We ran GGA-PBEsol on CaNi4SiP2 in P4/mmm and found that its ρ(300 K) is 18 μΩ-cm.
We ran r2SCAN+rVV10 on Mn4GaAl in Cmmm (-2.4% biaxial strain in the (001) plane) and found that its mean atomic volume is 11 Å^3/atom.
When AgInRuH6 in P312 is calculated with r²SCAN, the mean atomic volume is 10 Å^3/atom.
When NaAg3ZrS4 in P-43m is calculated with AK13 (remark: doubtful), the electron effective mass m* is 4.27 mₑ.
When Sc2FeRuIn2 in Amm2 is calculated with r²SCAN (remark: doubtful: a missing or small moment may come from starting with too little spin, or none), the alloy formation enthalpy from the I4mm parent compounds ScRuIn and ScFeIn is 80.90 meV per atom.
We ran r²SCAN on chalcostibite CuSbS2 (-0.5% uniaxial strain along [001]) and found that its lattice constant a is 6.087 angstrom, its unit-cell parameter b is 3.798 angstrom, its cell length c is 14.49 angstrom, its ρ_calc is 4.947 g cm⁻³, its average nearest-neighbour interatomic distance is 2.328 angstrom and its shortest center-to-vertex distance in the Sb coordination polyhedron is 2.441 angstrom. Experimentally, CuSbS2 (Pnma) has a = 6.016, b = 3.797, c = 14.499 Å (diffraction, on the paper's own axes). Experimentally, unstrained CuSbS2 (chalcostibite, Pnma) has a density of 5.011 g/cm³ (calculated from X-ray cell).
We ran BEEF-vdW on AlZrZn2 in Amm2 and found that its theoretical band-gap energy is 0.0 eV.
We ran HISS on Rb5AuO2Te in P4/mmm and found that its C33 is 49.17 GPa, its C44 is 7.35 GPa, its Poisson's ratio from the Hill-averaged bulk and shear moduli is 0.303, its polycrystalline longitudinal sound velocity is 2.912 km s⁻¹, its speed of sound (shear waves, polycrystal) is 1.548 km s⁻¹ and its Debye temperature (elastic) is 159.4 K.